DFT results

In4AlGaP2As4 (space group Cm), +0.75% biaxial strain in the (001) plane
functional: HSE06 hybrid DFT
remark: without LO-TO splitting
top zone-centre optical mode: 354 cm^-1

CoPdO2 delafossite, uniaxial strain ε = +1.5% along [0001]
functional: DFT (PBEsol)
remark: without LO-TO splitting
top zone-centre optical mode: 660 cm^-1
experimental value: unstrained CoPdO2 (delafossite, R-3m): highest zone-centre phonon 730 cm⁻¹ (single crystal)

WNb4 (space group R-3m)
functional: r2SCAN meta-GGA
remark: without LO-TO splitting
top zone-centre optical mode: 221 cm^-1

GeV2C2Sn (space group P3m1)
functional: r2SCAN meta-GGA
remark: without LO-TO splitting
top zone-centre optical mode: 595 cm^-1

SnGe6Si (space group I-4), +3% biaxial strain in the (001) plane
functional: DFT (PBEsol)
remark: without LO-TO splitting
top zone-centre optical mode: 342 cm^-1

Sn2Ir2Al (space group P-3m1)
functional: HSE06 hybrid DFT
remark: without LO-TO splitting
top zone-centre optical mode: 290 cm^-1

AlPS4 (space group I-4), +1% biaxial strain in the (001) plane
functional: r2SCAN meta-GGA
remark: without LO-TO splitting
top zone-centre optical mode: 546 cm^-1

Au2Ta (space group P6_3/mmc)
functional: DFT (PBEsol)
remark: without LO-TO splitting
top zone-centre optical mode: 171 cm^-1